First-principles data

## SiCO₄ (C222₁, #20), -1.2% uniaxial deformation along [001]
MACE-MPA-0 (machine-learned potential) results
volume per atom: 11 Å3/atom

## zirconium carbide (P6₃mc, #186)
AM05 results
volume per atom: 16 Å3/atom
measured: ZrC (Fm-3m): volume 12.98 Å³/atom (298 K, diffraction)

## beta-Sn3N4 (P63/m)
r2SCAN results
volume per atom: 17 Å3/atom

## GeSi₂N₄ (P2₁/m, #11), under uniaxial strain of +2% in the [010] direction, other dimensions fixed
HSE06@PBE results
computed band gap Eg: 4.9 eV

## tetragonal WSi2 (I4/mmm)
r2SCAN results
DOS near EF (about ±0.2 eV): 0.069 states/eV per atom
ΔE (vs. P6222 phase): -73.34 meV/atom

## Zn2SeTe (P2/m), on the lattice of Mn2SeTe
r2SCAN results
remark: doubtful
DOS near EF (about ±0.4 eV): 0.286 states/eV per atom

## anti-NiAs-type niobium nitride, starting from the P63/mmc structure
LDA results
DOS near EF (about ±0.2 eV): 0.212 states/eV per atom
average band velocity magnitude at EF: 4.513 10⁵ m/s

## HfZr₂N₃ (P-3m1, #164), constrained to the Zr₂TiN₃ lattice
PBEsol results
elastic stiffness c33: 527.2 GPa
elastic stiffness c44: 261.4 GPa
VRH Poisson's ratio: 0.270
isotropic aggregate VP: 7.737 km s⁻¹
isotropic aggregate VS: 4.345 km s⁻¹
elastic Debye temperature θD: 647.8 K

## Nb₃ZrO₈ (C222, #21)
PBE results
remark: doubtful: it includes the strain energy of another functional's geometry
ΔEf: -2.6 eV per atom

## silver (Im-3m, #229)
r2SCAN results
DOS near EF (about ±0.2 eV): 0.271 states/eV per atom
average band velocity magnitude at EF: 14.44 10⁵ m/s
ΔE (vs. R-3m phase): 28.12 meV/atom

## In₈AgCuMn₂ (P422, #89)
MACE-MPA-0 (machine-learned potential) results
remark: without LO-TO splitting
maximum zone-center phonon frequency (no LO-TO splitting): 180 cm⁻¹

## In₂BP₂As (P3m1, #156)
r2SCAN results
ΔEf: 0.0 eV per atom

## Zn₆Cd₂S₆TeSe (Pm, #6), under biaxial strain of +3% in the (100) plane, other dimensions fixed
LDA results
electron effective mass m*: 0.09 m0

## MnCoFe (P3m1, #156)
PBEsol results
remark: doubtful
ωp ∥ c: 4.659 eV
product of resistivity and electron mean free path, averaged over directions: 4.624 10⁻¹⁶ Ω m²
basal-plane ρλ: 3.815 10⁻¹⁶ Ω m²
ρ0λ along c: 8.025 10⁻¹⁶ Ω m²

## 2H-copper scandium oxide
MACE-MPA-0 (machine-learned potential) results
volume per atom: 13 Å3/atom
measured: volume 12.79 Å³/atom (250 K, diffraction)

## Lu₂AlLaO₆ (Amm2, #38)
PW91 results
computed band gap Eg: 3.4 eV

## NbRuIrCo (Pmmm)
LDA results
DOS near EF (about ±0.2 eV): 0.839 states/eV per atom
average band velocity magnitude at EF: 4.160 10⁵ m/s

## SiSn (P6₃/mmc, #194)
PET-MAD-S 1.6 (machine-learned potential) results
volume per atom: 23 Å3/atom

## Al₅AuW₂ (P4/mmm, #123)
EAM (force field) results
remark: without LO-TO splitting
maximum zone-center phonon frequency (no LO-TO splitting): 269 cm⁻¹

## In2AlNAs2 (P3m1)
PBE results
computed band gap Eg: 0.0 eV

## Cr₃Zr₄N₇ (C2/m, #12)
LDA results
remark: doubtful: it includes the strain energy of another functional's geometry
ΔEf: -1.6 eV per atom

## TaVO₄ (Cmmm, #65)
LDA results
net magnetic moment μ: 0.3 Bohr magnetons per atom

## CaHfS3 (P3m1), on the lattice of SrHfS3
PBEsol results
lowest zone-center optical phonon frequency (negative if imaginary): 92.93 cm⁻¹

## HfAsI (P3m1), -1% biaxial strain in the (0001) plane
PBE+D3(BJ) results
unit-cell parameter a: 3.816 Å
lattice constant c: 6.379 Å
density ρ: 7.850 g/cc
⟨dNN⟩: 2.728 Å
minimum first-shell distance around As: 2.591 Å
d_max from As to its first coordination shell: 2.591 Å